{"formula": "cubic SrZrO3", "sg": "Pm-3m", "xc": "PBE", "lattice constant a [Å]": 4.172, "density [g/cm³]": 5.187, "mean distance to the nearest neighbour [Å]": 2.259, "mean distance from Zr to its 6 nearest neighbours [Å]": 2.086, "observed": "a = 4.154 Å (cubic perovskite, high-temperature phase, stable above 1360 K), density 5.48 g/cm³ (cubic perovskite, pycnometry)"}
{"formula": "MgHf2N3I", "sg": "P4/mmm", "case": "Bi substituting for Mg, 1 in 4", "xc": "PBE", "lattice constant a [Å]": 3.209, "lattice constant c [Å]": 10.56, "mean distance from the doped site to its 6 nearest neighbours [Å]": 2.389, "change in volume per atom [%]": 2.097}
{"formula": "Ag1 O2 Sc1", "sg": "P63/mmc", "xc": "PBE", "lattice constant a [Å]": 3.236, "lattice constant c [Å]": 12.45}
{"formula": "HfMoC", "sg": "P3m1", "xc": "PBE", "lattice constant a [Å]": 3.137, "lattice constant c [Å]": 5.006, "density [g/cm³]": 11.15, "mean distance to the nearest neighbour [Å]": 2.188, "shortest distance between two atoms [Å]": 2.151}
{"formula": "NiAs-type NiTe", "sg": "P63/mmc", "case": "under +0.5% of biaxial strain in the (0001) plane", "xc": "PBEsol", "lattice constant a [Å]": 3.993, "lattice constant c [Å]": 5.150, "observed": "unstrained NiTe (NiAs type, P63/mmc): a = 3.97 Å"}
{"formula": "As5 Ga4 In1", "sg": "Cm", "case": "gallium-site zinc (Zn_Ga) (site 3 of 4), site fraction 1/12", "xc": "PBE", "lattice constant a [Å]": 7.135, "lattice constant b [Å]": 4.120, "lattice constant c [Å]": 17.01, "mean distance from the doped site to its 4 nearest neighbours [Å]": 2.485, "change in volume per atom [%]": -0.960}
{"formula": "germanium carbide", "case": "isolated sheet", "xc": "PBEsol", "lattice constant a [Å]": 3.234, "height between the outermost atoms [Å]": 0.000}
{"formula": "Hf1 O8 Ti1 Zr2", "sg": "I-4", "xc": "r2SCAN", "lattice constant a [Å]": 5.031, "lattice constant c [Å]": 10.45, "density [g/cm³]": 6.741, "mean distance to the nearest neighbour [Å]": 1.975, "mean distance from Zr to its 4 nearest neighbours [Å]": 2.124}
{"formula": "TiFeH2", "sg": "Cmmm", "case": "Al substituting for Fe, 12.5% Al", "xc": "PBEsol", "remark": "doubtful", "lattice constant a [Å]": 6.137, "lattice constant b [Å]": 7.052, "lattice constant c [Å]": 2.742, "mean distance from the doped site to its 5 nearest neighbours [Å]": 2.028, "change in volume per atom [%]": 3.088}
{"formula": "Al1 As2 Ga1", "sg": "Cm", "xc": "PBE", "lattice constant a [Å]": 17.69, "lattice constant b [Å]": 4.072, "lattice constant c [Å]": 8.144, "β of the conventional cell [°]": 103.3}
{"formula": "As1 Ga2 Sb1", "sg": "Pmm2", "case": "biaxially strained by -0.8% in the (100) plane ({110} in cubic notation)", "xc": "PBEsol", "lattice constant a [Å]": 4.144, "lattice constant b [Å]": 4.200, "lattice constant c [Å]": 5.854}
{"formula": "As4 Ga4 In1 Sb1", "sg": "R3m", "xc": "PBEsol", "lattice constant a [Å]": 4.132, "lattice constant c [Å]": 50.65, "density [g/cm³]": 5.421, "mean distance to the nearest neighbour [Å]": 2.487, "shortest distance between two atoms [Å]": 2.432}
{"formula": "H2 Li2 O5 Se1", "sg": "P21", "xc": "PBEsol", "lattice constant a [Å]": 5.630, "lattice constant b [Å]": 4.943, "lattice constant c [Å]": 8.449, "β of the conventional cell [°]": 106.9, "observed": "a = 5.58, b = 5.028, c = 8.452 Å (diffraction, on the paper's own axes)"}
{"formula": "BiSbSe2Te", "sg": "R3m", "xc": "r²SCAN+D3(BJ)", "lattice constant a [Å]": 4.174, "lattice constant c [Å]": 29.61, "observed": "a = 4.16, c = 29.41 Å (powder XRD of crushed crystals)"}
{"formula": "cubic Laves phase SrPt2", "case": "strontium-site zirconium (Zr_Sr), site fraction 1/8", "xc": "PBE", "lattice constant a [Å]": 7.834, "mean distance from the doped site to its 16 nearest neighbours [Å]": 3.221, "change in volume per atom [%]": -1.703}
{"formula": "α-lead(II) fluoride", "sg": "Pnma", "case": "lead-site indium (In_Pb), In doping level: 12.5%", "xc": "PBEsol", "lattice constant a [Å]": 6.413, "lattice constant b [Å]": 3.823, "lattice constant c [Å]": 7.622, "mean distance from the doped site to its 7 nearest neighbours [Å]": 2.418, "change in volume per atom [%]": -0.984}
{"formula": "S1 Se3 Sn1 Ti1", "case": "sulfur-site phosphorus (P_S) in a sheet, site fraction 1/6", "xc": "PBE", "lattice constant a [Å]": 3.607, "lattice constant b [Å]": 6.566, "height between the outermost atoms [Å]": 3.295, "mean distance from the doped site to its 2 nearest neighbours [Å]": 2.428, "change in area per atom [%]": -0.900}
{"formula": "Cd3 Mg1 Te6 Zn2", "sg": "P3m1", "case": "tellurium-site bismuth (Bi_Te) (site 6 of 6), site fraction 1/18", "xc": "PBEsol", "lattice constant a [Å]": 4.458, "lattice constant c [Å]": 22.35, "mean distance from the doped site to its 4 nearest neighbours [Å]": 2.811, "change in volume per atom [%]": 0.279}
{"formula": "W3MoS2Se6", "sg": "P3m1", "case": "I substituting for S (next to 3 Mo), 1 in 6", "xc": "PBE+D3(BJ)", "lattice constant a [Å]": 3.256, "lattice constant c [Å]": 25.56, "mean distance from the doped site to its 3 nearest neighbours [Å]": 2.774, "change in volume per atom [%]": 1.954}
{"formula": "SrMg2As2", "sg": "P-3m1", "case": "In substituting for Mg, under -3% of biaxial strain in the (0001) plane (on the ordered crystal's own axes), 8.33% In", "xc": "PBE", "lattice constant a [Å]": 4.311, "lattice constant c [Å]": 7.593, "mean distance from the doped site to its 4 nearest neighbours [Å]": 2.734, "change in volume per atom [%]": 0.288}
{"formula": "Sc2PCl3", "sg": "P4/mmm", "case": "S substituting for P, 1 in 4", "xc": "PBE", "lattice constant a [Å]": 5.218, "lattice constant c [Å]": 5.002, "mean distance from the doped site to its 4 nearest neighbours [Å]": 2.666, "change in volume per atom [%]": -0.375}
{"formula": "Mn3 Sn1", "sg": "P63/mmc", "xc": "PBEsol", "lattice constant a [Å]": 5.367, "lattice constant c [Å]": 4.247}
{"formula": "In3 Pd5", "sg": "Pbam", "case": "indium-site aluminum (Al_In) (next to 4 In and 8 Pd), Al doping level: 8.33%", "xc": "PBE", "lattice constant a [Å]": 5.684, "lattice constant b [Å]": 11.22, "lattice constant c [Å]": 4.283, "mean distance from the doped site to its 12 nearest neighbours [Å]": 2.853, "change in volume per atom [%]": -1.198}
{"formula": "PtSeTe", "sg": "P3m1", "case": "Br substituting for Se, 1 in 9", "xc": "PBE+D3(BJ)", "lattice constant a [Å]": 3.926, "lattice constant c [Å]": 4.971, "mean distance from the doped site to its 3 nearest neighbours [Å]": 2.725, "change in volume per atom [%]": 1.401}
{"formula": "BTO", "sg": "Amm2", "case": "oxygen-site hydrogen (H_O) (next to 2 Ti), H doping level: 8.33%", "xc": "PBEsol", "lattice constant a [Å]": 4.015, "lattice constant b [Å]": 5.615, "lattice constant c [Å]": 5.615, "mean distance from the doped site to its 2 nearest neighbours [Å]": 2.114, "change in volume per atom [%]": -1.017}
{"formula": "defect chalcopyrite CdGa2Se4", "sg": "I-4", "case": "Si substituting for Ga (site 1 of 2), under -0.5% of biaxial strain in the (001) plane, 10% Si", "xc": "PBE", "lattice constant a [Å]": 5.839, "lattice constant c [Å]": 11.11, "mean distance from the doped site to its 4 nearest neighbours [Å]": 2.333, "change in volume per atom [%]": 0.474}
{"formula": "double perovskite Ba2LuNbO6", "xc": "PBE", "lattice constant a [Å]": 8.447}
{"formula": "ilmenite cobalt(II) titanate", "xc": "PBE", "lattice constant a [Å]": 5.062, "lattice constant c [Å]": 14.00, "density [g/cm³]": 4.965, "mean distance to the nearest neighbour [Å]": 1.917, "mean distance from Ti to its 6 nearest neighbours [Å]": 1.998, "observed": "a = 5.066, c = 13.918 Å (ilmenite type, 298 K, X-ray diffraction), density 4.986 g/cm³ (X-ray)"}
{"formula": "Pt2 Se3 Te3 Zr1", "sg": "Cm", "xc": "rev-vdW-DF2", "lattice constant a [Å]": 13.74, "lattice constant b [Å]": 3.832, "lattice constant c [Å]": 8.630, "β of the conventional cell [°]": 102.1}
{"formula": "N2 Ta1 W1", "sg": "Pmm2", "case": "tungsten-site antimony (Sb_W), Sb doping level: 12.5%", "xc": "r2SCAN", "lattice constant a [Å]": 2.914, "lattice constant b [Å]": 2.925, "lattice constant c [Å]": 5.059, "mean distance from the doped site to its 6 nearest neighbours [Å]": 2.379, "change in volume per atom [%]": 2.471}
{"formula": "C2 In1 V1", "sg": "R3m", "xc": "PBEsol", "lattice constant a [Å]": 3.404, "lattice constant c [Å]": 16.30, "density [g/cm³]": 5.780, "mean distance to the nearest neighbour [Å]": 1.942, "shortest distance between two atoms [Å]": 1.789}
{"formula": "Ba1 Ca2 Cl2 N2 Sr1", "sg": "R3m", "case": "chlorine-site tellurium (Te_Cl) (next to 3 Ca and 3 Sr), site fraction 1/8", "xc": "PBE", "lattice constant a [Å]": 3.857, "lattice constant c [Å]": 42.59, "mean distance from the doped site to its 6 nearest neighbours [Å]": 3.131, "change in volume per atom [%]": 2.367}